{"compound": "magnesium zinc oxide (MgZnO₂)", "space_group": "P3m1", "method": "HSEsol", "calculated VBM–CBM gap [eV]": 3.41, "measured": "Mg0.5Zn0.5O (alloy): band gap = 4.5 eV (film)"}
{"compound": "Ge₂SbAlSe₅", "space_group": "P3m1", "system": "two-dimensional crystal, layer count 1", "method": "DFT-PBEsol", "calculated VBM–CBM gap [eV]": 0.71}
{"compound": "BeSiP₂(112̄0) slab", "space_group": "R3m", "system": "slab thickness = 7.2 Å", "method": "PBE+D3", "calculated VBM–CBM gap [eV]": 0.55}
{"compound": "sodium yttrium sulfide (NaYS₂)", "space_group": "R3̄m", "system": "(112̄0) face, slab thickness = 9.8 Å", "method": "rSCAN", "calculated VBM–CBM gap [eV]": 2.22, "measured": "NaYS2 (R-3m): band gap = 4.01 eV (doped, band edge in photoluminescence excitation)"}
{"compound": "Si-III(001) slab", "system": "slab thickness 6.7 Å, H-passivated", "method": "optB86b-vdW", "calculated VBM–CBM gap [eV]": 0.78, "measured": "bulk Si (BC8, Ia-3): band gap = 0.03 eV (direct)"}
{"compound": "BN", "space_group": "P-6m2", "method": "optB86b-vdW", "calculated VBM–CBM gap [eV]": 4.32, "measured": "optical gap = 6.04 eV (deep-UV cryogenic micro-photoluminescence of the exciton)"}
{"compound": "Al3As2Sb", "space_group": "Imm2", "system": "(100) surface, 6.2 Å film", "method": "DFT-PBEsol", "remark": "doubtful: the gap is so narrow that the bands may be crossed or inverted", "calculated VBM–CBM gap [eV]": 0.10}
{"compound": "CoCuSn", "space_group": "P63/mmc", "system": "(11-20) surface, 6.4 Å film", "method": "DFT-PBEsol", "calculated VBM–CBM gap [eV]": 0.00}